{"formula": "SnSe (tin selenide)", "sg": "R3m", "xc": "DFT-r2SCAN", "volume [Å³ per atom]": 27.9, "lab value": "SnSe (Fm-3m): volume 27.27 Å³/atom (diffraction)"}
{"formula": "ThPo", "sg": "Pm-3m", "xc": "DFT-PBEsol", "logarithmic mean energy of the phonons that couple [meV]": 10.8, "product of λ and the phonons' mean square energy [meV²]": 15}
{"formula": "ordered Ba0.5Sr0.5PdH2", "sg": "P4/mmm", "xc": "DFT-r2SCAN", "volume [Å³ per atom]": 14.5}
{"formula": "SrBiO2Br", "sg": "Cmcm", "xc": "DFT-r2SCAN", "calculated least direct gap [eV]": 3.92}